Calculated properties

| formula | symmetry | system | functional | remark | result | lab value |
|---|---|---|---|---|---|---|
| Li$_{2}$Co$_{3}$TeO$_{8}$ | C2/m, no. 12 | - | r2SCAN+U | - | computed minimum vertical gap between the valence and conduction bands 1.60 eV | - |
| Ca$_{3}$Sb | P6$_{3}$/mmc, no. 194 | - | PBE | - | computed band gap 0.00 eV | - |
| Sc$_{3}$MnSi$_{3}$ | C2/m, no. 12 | - | PBE | - | magnetic moment 0.00 μB per atom | - |
| TiNi$_{3}$ | R$\bar{3}$m, no. 166 | - | r²SCAN | - | heat of formation -0.46 eV/atom | TiNi3 (hexagonal, P63/mmc): formation enthalpy = -33.5 kcal/mol, or -0.363 eV/atom (298 K) |
| BaZnSb$_{2}$ | I4/mmm, no. 139 | - | r2SCAN+rVV10 | - | magnetic moment 0.00 μB per atom | - |
| La2O(CN2)2 | Pm | - | r2SCAN+rVV10 | - | calculated density 4.75 g/cm3; decomposition energy ΔE$_{d}$ (compound minus competing phases) 80 meV/atom; cohesive energy per atom 6.54 eV/atom | - |
| NaMnOF | P3m1 | - | r2SCAN+U | - | heat of formation -2.35 eV/atom | - |
| BaLaCoO$_{4}$ | Cmmm, no. 65 | - | r²SCAN | the magnetic order is undecided | magnetic moment 0.00 μB per atom | - |
| Cr$_{3}$ReO$_{6}$F$_{2}$ | Cmmm, no. 65 | - | r²SCAN | - | computed band gap 0.18 eV | - |
| NaBaW$_{2}$O$_{6}$ | P4/mmm, no. 123 | - | r²SCAN | - | compression modulus 212 GPa | - |
| KN$_{3}$ | P3$_{1}$21, no. 152 | - | PBE0 | - | heat of formation -0.04 eV/atom | KN3 (I4/mcm): formation enthalpy = -0.33 kcal/mol |
| KCN | C2/m | - | r²SCAN | - | heat of formation -0.35 eV/atom | KCN (Fm-3m): formation enthalpy = -113 kJ/mol (298 K) |
| CoO(OH) | Pnma | no spin | r2SCAN+U | - | atomic volume 7.1 Å³/atom | CoO(OH) (P63/mmc): volume = 7.77 Å³/atom (diffraction) |
| MgSiO3 | Pnma | - | PBE | - | calculated density 3.97 g/cm3; decomposition energy ΔE$_{d}$ (compound minus competing phases) 218 meV/atom; cohesive energy per atom 5.67 eV/atom | density = 4.1 g/cm³ (bridgmanite, GdFeO3-type perovskite) |
| V$_{2}$O$_{5}$ | C2/m, no. 12 | - | r2SCAN+rVV10 | - | calculated density 3.33 g/cm3; decomposition energy ΔE$_{d}$ (compound minus competing phases) 81 meV/atom; cohesive energy per atom 5.86 eV/atom | V2O5 (orthorhombic, Pmmn): density = 3.352 g/cm³ (298 K), cohesive energy = 3802 kJ/mol, or 5.629 eV per atom (atomization energy at 0 K) |
| C$_{3}$H$_{3}$S$_{2}$Br | Cmcm, no. 63 | - | r2SCAN+D4 | - | magnetic moment 0.00 μB per atom | - |